Simulation summary

At the OFR2 level, GaIn₄Ti₅ (P4/mmm) shows a density of states within about 0.2 eV of the Fermi level of 0.775 states/eV per atom.

At the DFT-PBEsol level, chromium(III) selenide (Cr₂Se₃) (P3̄1c) ((0001) in-plane biaxial strain of +1%) shows a volume of 19.5 Å³ per atom. When unstrained Cr2Se3 (R-3) is measured, the volume is 19.49 Å³/atom (diffraction).

At the MN15-L level, In₃MgBa (I4̄m2) (at 1 gigapascals) shows a calculated band gap of 0.00 eV.

According to DFT-HSE06, Sn₂La₂ZnMg (Immm) has a calculated band gap of 0.00 eV.